BiSbSe2Te (No. 10), freestanding sheet, 2 layers by HSE06@PBE → theoretical electronic band gap 0.91 eV [lab value: bulk BiSbSe2Te (alloy, R-3m): band gap = 0.26 eV (5 K, onset of infrared transmittance)]
SnCs2BrCl5 (No. 107) by HSE06@PBE → theoretical electronic band gap 3.44 eV
zinc-blende InP(1 1 0) (No. 216), 8.4 Å film by PBEsol → theoretical electronic band gap 1.20 eV [lab value: InP (F-43m): band gap = 1.3 eV (p-type)]
CaCl2(1 1 1) (No. 225), 7.6 Å film by HSE06@PBE → theoretical electronic band gap 6.47 eV [lab value: bulk CaCl2 (Pnnm): band gap = 10.5 eV (single crystal, XPS and quantum yield)]
Sn2Hf2S3Se5 (No. 8) by r²SCAN+D3(BJ) → theoretical electronic band gap 0.98 eV
wolframite NbInO4 by PBE0@PBE → theoretical electronic band gap 5.66 eV
1T-TiTe2, freestanding sheet, 2 layers by r²SCAN+D3(BJ) → theoretical electronic band gap 0.00 eV [lab value: bulk TiTe2 (P-3m1): band gap = 0 eV (metallic, no gap)]
GaAl4Sb5 (R3m), (11-20) surface, 6.6 Å film by PBE (remark: doubtful: the gap is so narrow that the bands may be crossed or inverted) → theoretical electronic band gap 0.07 eV [lab value: Al0.8Ga0.2Sb (alloy, F-43m): band gap = 1.49 eV (300 K, cast ingot, p-type 8.6e17 to 2.8e18 cm-3, optical)]
NbSeSBr2 (No. 2), freestanding sheet, 1 layer by PBE+D3(BJ) → theoretical electronic band gap 1.47 eV
InBr3 (No. 12), freestanding sheet, 1 layer by PBE+D3(BJ) → theoretical electronic band gap 2.93 eV
SnGeSi(1 0 0) (No. 44), 4.1 Å film, hydrogen-capped by PBEsol → theoretical electronic band gap 1.24 eV
Al2Ga4P3SbAs2 (No. 8) by GW (G₀W₀@PBE) → theoretical electronic band gap 1.28 eV
SnGeBi4Te8 (No. 8) by HSE06@PBE → theoretical electronic band gap 0.27 eV
BeGePAs (No. 160) by BLYP → theoretical electronic band gap 0.00 eV
Nb2O5 (No. 55) by PBE → theoretical electronic band gap 2.49 eV [lab value: Nb2O5 (phase not stated): band gap = 3.48 eV]
2H-WTe2 (No. 194), freestanding sheet, 4 layers by HSE06@PBE → theoretical electronic band gap 1.27 eV [lab value: WTe2 (1T'): band gap = 0.06 eV (monolayer, film, epitaxial, approximate, spin-orbit gap, STS and ARPES)]